First-principles data

According to r²SCAN, MoO3 (molybdenum trioxide) (P6_3, #173) ((10-10) in-plane biaxial strain of +1.2%) (remark: without LO-TO splitting) has a top zone-centre optical mode of 983 cm⁻¹. Experiment gives unstrained MoO3 (Pnma) a highest zone-centre phonon of 1004 cm⁻¹ (298 K, b_u Mo-O stretch, infrared).
According to r²SCAN, Mo2Zn (P-3m1, #164) (fixed Mo2Al cell) has a product of resistivity and electron mean free path along the c direction of 17.56 10⁻¹⁶ Ω m².
At the HSE level, LaAu2InO4 (P-3m1, #164) shows an E_form of -1.52 eV atom⁻¹.
According to GFN1-xTB (tight binding), InAl2As3 (Imm2, #44) ((001) in-plane biaxial strain of -2.4%) has an elastic strain energy of 5.467 meV atom⁻¹ and a direction-averaged in-plane stress σip (positive for tension) of -1.672 GPa.
At the WC level, Co2HfGa (P4/mmm, #123) ((001) in-plane biaxial strain of -3%) shows a mean density of states in a window of roughly ±0.2 eV centred on EF of 0.499 states/eV per atom and an average Fermi velocity of 3.743 10⁵ m/s.
According to WC, ordered Ga0.2Al0.8Sb (I-4m2, #119) has a directionally averaged hole effective mass (harmonic mean) of 0.141 m₀.
According to r²SCAN, Sr4ZrPb3O12 (P-1) has an average electronic part of the relative permittivity of 5.061 and a directionally averaged long-wavelength refractive index of 2.250.
According to GGA-PBEsol, Ru2N (Pnnm, #58) has a mean density of states in a window of roughly ±0.4 eV centred on EF of 0.833 states/eV per atom and a highest phonon frequency at q = 0 for the cell used in the calculation of 637.5 cm⁻¹.
According to MS2, BaAgBiSe3 (P2_1/m, #11) (remark: doubtful: it includes the strain energy of another functional's geometry) has an E_form of -0.93 eV atom⁻¹.
At the r²SCAN level, wolframite InTaO4 (P2/c) (-0.5% uniaxial strain along [010]) shows an a-axis lattice constant of 4.854 Å, a b of 5.770 Å, a lattice parameter c of 5.172 Å, a volumetric mass density of 8.249 g/cc, an average nearest-neighbor distance of 1.962 Å and a shortest center-to-vertex distance in the Ta coordination polyhedron of 1.891 Å. In the lab, InTaO4 (P2/c) shows a = 4.829, b = 5.779, c = 5.159 Å (powder XRD, on the paper's own axes).
According to HISS, PdAuSn4 (P4/mmm, #123) has a computed energy gap of 0.00 eV.
According to HSE, Ga2Al3P4As (Imm2, #44) ((010) in-plane biaxial strain of -2.4%) has a computed energy gap of 1.81 eV.